Calculated properties

Compound; Space group; Case; Theory; Remark; Result; experiment
Nb3Mo2WB6; C2; -; rev-vdW-DF2; -; near-Fermi-level density of states (DOS, window half-width ≈ 0.4 eV) 0.368 states/eV per atom; -
trigonal ordered ZnSe₀.₅Te₀.₅; P3m1; under 1 GPa pressure; DFT-HSE06; -; calculated lowest direct bandgap 1.487 eV; ZnSe0.5Te0.5 (alloy, F-43m) at ambient pressure: band gap 2.3 eV
trigonal Ca₂SrAs₂; P-3m1; +2.4% biaxial strain in (0001), no Poisson relaxation; DFT-HSE06; -; calculated band-gap energy 2.10 eV; -
tetragonal V₂InLuO₈; I-4; -; DFT-HSE06; -; calculated band-gap energy 3.68 eV; -
tetragonal Ga₂CuAg; I-4m2; -; DFT-PBEsol; doubtful; c-axis resistivity–mean free path product 7.545 10⁻¹⁶ Ω m²; -
orthorhombic AgIrRu₂; Pmmm; -; DFT (LDA); -; "near-Fermi-level density of states (DOS, window half-width ≈ 0.2 eV) 1.094 states/eV per atom; mean Fermi speed 3.630 10⁵ m/s"; -
dolomite-type MgCdC₂O₆; R-3; -; r2SCAN+D4; -; atomic volume 10.2 Å³ per atom; volume 10.30 Å³/atom (diffraction)
rhombohedral HgCd₃S₂Se₂; R3m; -; DFT-PBEsol; -; heat of formation -0.49 eV per atom; -
tetragonal Ti₂Ca₃O₇; I4/mmm; using the Sr₃Ti₂O₇ cell parameters; RS-DDH; -; calculated lowest direct bandgap 4.160 eV; unstrained Ti2Ca3O7 (Cmc21): band gap 3.94 eV (single crystal, 300 K, optical absorption)
GaBNAs; P-6m2; at 1.5 GPa; rev-vdW-DF2; -; minimum optical phonon frequency ω_min at the Γ point (imaginary modes negative) 18.08 cm-1; -
monoclinic AlGa₃InAs₂Sb₃; Cm; -; DFT-HSE06; -; "a 14.11 Å; b lattice parameter 4.265 Å; lattice parameter c 10.48 Å; mass density 5.233 g cm⁻³; mean nearest-neighbor separation 2.566 Å; conventional unit cell angle β 119.3 degrees"; -
tetragonal Ga₂Te₅ (digallium pentatelluride); I4/m; -; DFT-PBEsol; doubtful; "⟨ε_∞⟩ 17.17; static refractive index n(0) averaged over directions 4.144"; -
trigonal Ti₂W₃NbC₃; P3m1; -; DFT-PBEsol; -; "minimum optical phonon frequency ω_min at the Γ point (imaginary modes negative) 58.06 cm-1; phonon contribution to the basal-plane electrical resistivity at room temperature 32.15 micro-ohm cm; phonon-limited electrical resistivity ρ_c at room temperature 29.80 micro-ohm cm; λ 0.357; electron MFP at room temperature 6.561 nm"; -
W4CuAl5; P4/mmm; -; DFT-PBEsol; -; minimum optical phonon frequency ω_min at the Γ point (imaginary modes negative) 54.25 cm-1; -
tetragonal Ca₂Sr₂Sb₂S; I4/mmm; using the Sr₂Ca₂Bi₂S cell parameters; GLLB-SC; -; calculated band-gap energy 2.23 eV; -
hexagonal NiLuAs; P6₃/mmc; -; vdW-DF-cx; doubtful; near-Fermi-level density of states (DOS, window half-width ≈ 0.2 eV) 0.344 states/eV per atom; -